First-principles data

As measured, SiO2 (phase not stated) has a mean surface energy of 0.287 J/m². When the (100) surface of α-cristobalite SiO2 (space group P41212) (7.6 Å film) is calculated with LDA, the surface energy σ is 0.81 J/m².

When a (11-20)-oriented surface of HfVN2 (space group P-6m2, #187) (slab thickness = 7.1 Å) is calculated with LDA (remark: doubtful: it includes the strain energy of another functional's geometry), the surface energy σ is 1.98 J/m².

We ran PET-OMAD-S (machine-learned potential) on Te incorporated on the Sb sublattice (next to 3 Al and 1 Ga) in Ga2AlAsSb2 (space group P3m1, #156) (1/8 substitution) and found that its substitutional energy is -0.38 eV.

In experiments on WTe2 (1T' monolayer, Pmn21), the band gap is 0.06 eV (monolayer, film, doped, ARPES). We ran MS2 on a free-standing 2D crystal of 2H-WTe2 (N = 4 layers) and found that its calculated VBM–CBM gap is 0.91 eV.

When Si3H (space group P-3m1, #164) is calculated with LDA (VWN), the calculated minimum direct energy gap is 1.236 eV.

When ordered Ga0.75Al0.25As (space group P1, #1) is calculated with PBE, the cell length a is 4.075 angstrom, the b-axis length is 7.052 angstrom and the unit cell dimension c is 7.054 angstrom.

When RuO2 (space group P42/mnm, #136) is calculated with LDA, the DOS near EF (about ±0.4 eV) is 0.625 states/eV per atom.

When YSc3In2N6 (space group C2/m, #12) is calculated with PBEsol, the atomic volume is 12.2 Å^3/atom.

We ran PBEsol on Cu3NiZn4 (space group I4/mmm) and found that its density ρ is 8.732 g/cm³, its nearest-neighbor distance averaged over all atoms is 2.547 angstrom, its cell length a is 5.314 angstrom, its unit cell dimension c is 6.881 angstrom, its mean Cu–neighbor distance (12 nearest neighbors) is 2.584 angstrom and its mean Ni–neighbor distance (12 nearest neighbors) is 2.584 angstrom.

When a (10-10)-oriented surface of wurtzite InN (space group P63mc, #186) (slab thickness = 15.5 Å) is calculated with PBEsol (remark: doubtful: it includes the strain energy of another functional's geometry), the surface energy σ is 1.30 J/m².

We ran r²SCAN on AlBP2 (space group P-4m2, #115) and found that its calculated VBM–CBM gap is 0.87 eV.

We ran PET-OMat-S (machine-learned potential) on a free-standing 2D crystal of orthorhombic GeS (1-layer slab) (remark: doubtful: it includes the strain energy of another functional's geometry) and found that its E_f is -0.24 eV atom⁻¹.

When a (111)-oriented surface of diamond-cubic Ge (space group Fd-3m, #227) (H-terminated 6.7 Å slab) is calculated with LDA, the valence band maximum below the vacuum level is 4.19 eV.

When the (11-20) surface of Mo2N (space group R-3m) (7.2 Å film) is calculated with PET-MAD-S 1.6 (machine-learned potential), the surface energy σ is 3.18 J/m².

When a (11-20)-oriented surface of MgSnN2 (space group P3m1, #156) (slab thickness = 8.6 Å) is calculated with revTPSS, the valence band maximum below the vacuum level is 5.05 eV.

When a (11-20)-oriented surface of InAlO3 (space group R3c, #161) (slab thickness = 5.2 Å) is calculated with optB88-vdW, the calculated VBM–CBM gap is 1.67 eV.

As measured, TiSi2 (Fddd) has a work function of 3.95 eV. We ran LDA on a (001)-oriented surface of C49-TiSi2 (slab thickness = 7.2 Å) and found that its work function is 4.62 eV.

Experiment gives undoped Si3N4 (amorphous) a band gap of 5.0 eV (298 K). When a neutral vacancy on the Si sublattice in β-Si3N4 (space group P63/m, #176) (simulation box of 28 atoms) is calculated with PBE (remark: doubtful), the calculated widest gap in the density of states around EF is 3.345 eV.

When Ca6As2I3Br3 (space group P-4m2, #115) is calculated with SevenNet-l3i5 (machine-learned potential), the atomic volume is 32.7 Å^3/atom.

We ran PBE on Mn substituting for Nb in TaNb2P3 (space group P-6m2) (1 in 8) and found that its DOS near EF (about ±0.4 eV) is 0.327 states/eV per atom, its near-EF spin polarization is 14.50 %, its total spin moment per cell is 1.411 μB and its highest spin magnetic moment among all atomic sites is 1.836 μB.

We ran PBE on GaBAl4N6 (space group Cm, #8) and found that its E_f is -1.01 eV atom⁻¹.

When a free-standing 2D crystal of VSnSe4 (space group C2/m, #12) (1-layer slab) is calculated with LDA (remark: doubtful: it includes the strain energy of another functional's geometry), the E_f is -0.37 eV atom⁻¹.

When Fe5Co2Ni3 (space group P2/m, #10) is calculated with PBEsol, the magnetic moment is 1.73 Bohr magnetons per atom.

We ran r²SCAN on a (010)-oriented surface of Sr2PdO3 (space group Immm, #71) (slab thickness = 4.0 Å) and found that its electron affinity (EA) is 2.48 eV.

When a neutral vacancy on the O sublattice (site 8 of 8) in ordered Hf0.25Ti0.75O2 (space group Pm, #6) (24-atom supercell, elemental reference states) is calculated with optB86b-vdW (remark: doubtful: it includes the strain energy of another functional's geometry), the E_form is 5.97 eV.

We ran PET-MAD-S 1.6 (machine-learned potential) on Y2ScIn3Al2N8 (space group Pm, #6) and found that its compression modulus is 191 GPa.

We ran PBE on Mg2CdZnO4 (space group Cm, #8) and found that its lowest optical-branch frequency at the BZ center (negative for an imaginary mode) is 78.13 cm-1.

When a (100)-oriented surface of VTiGe2 (space group Immm, #71) (slab thickness = 7.1 Å) is calculated with PBE, the work function is 4.06 eV.

When aurostibite (AuSb2) is calculated with r2SCAN+rVV10, the DOS near EF (about ±0.4 eV) is 0.389 states/eV per atom.

When B incorporated on the Ni sublattice in Co3NiAl4 (space group Im-3m, #229) (1/4 substitution) is calculated with PBE, the DOS near EF (about ±0.4 eV) is 0.514 states/eV per atom, the near-EF spin polarization is 10.89 %, the total spin moment per cell is 3.48 μB and the highest spin magnetic moment among all atomic sites is 0.315 μB.

When a (100)-oriented surface of gamma''-NbNi3 (slab thickness = 3.6 Å) is calculated with SevenNet-l3i5 (machine-learned potential), the surface energy σ is 1.91 J/m².

When L12 Fe3Pd is calculated with PBE, the DOS near EF (about ±0.2 eV) is 1.129 states/eV per atom, the average vF is 2.802 10⁵ m/s, the near-EF spin polarization is -74.96 % and the highest spin magnetic moment among all atomic sites is 2.806 μB.